{"compound": "Cu₃MoO₆", "space_group": "P1̄", "method": "r²SCAN", "remark": "the magnetic order is undecided", "largest atom-resolved magnetic moment [Bohr magnetons]": 0.62, "magnetisation μ0M [T]": 0.20, "spin polarization ratio at the Fermi energy (absolute value) [%]": 100, "ferromagnetic stabilization energy relative to the lowest competing magnetic order [meV per magnetic atom]": 2.1}
{"compound": "TiMnCo₄Ge₂", "space_group": "P4/mmm", "experiment": "Co2Mn0.5Ti0.5Ge (alloy, Fm-3m): saturation moment per atom = 0.85 μB (low temperature compared to Tc, SQUID magnetometry)", "method": "r²SCAN", "largest atom-resolved magnetic moment [Bohr magnetons]": 3.32, "magnetisation μ0M [T]": 0.86, "spin polarization ratio at the Fermi energy (absolute value) [%]": 100, "ferromagnetic stabilization energy relative to the lowest competing magnetic order [meV per magnetic atom]": 14}
{"compound": "FePO₄ (iron(III) phosphate)", "space_group": "Cmcm", "experiment": "FePO4 (Pnma): ordered moment = 4.15 μB (for Fe, at 2 K, by neutron diffraction, on a powder)", "method": "r²SCAN+U", "largest atom-resolved magnetic moment [Bohr magnetons]": 3.98, "magnetisation μ0M [T]": 0.00, "ferromagnetic stabilization energy relative to the lowest competing magnetic order [meV per magnetic atom]": -23}
{"compound": "Ba₃Ir₂O₉", "space_group": "R3̄m", "method": "r²SCAN", "largest atom-resolved magnetic moment [Bohr magnetons]": 0.92, "magnetisation μ0M [T]": 0.00, "ferromagnetic stabilization energy relative to the lowest competing magnetic order [meV per magnetic atom]": -139}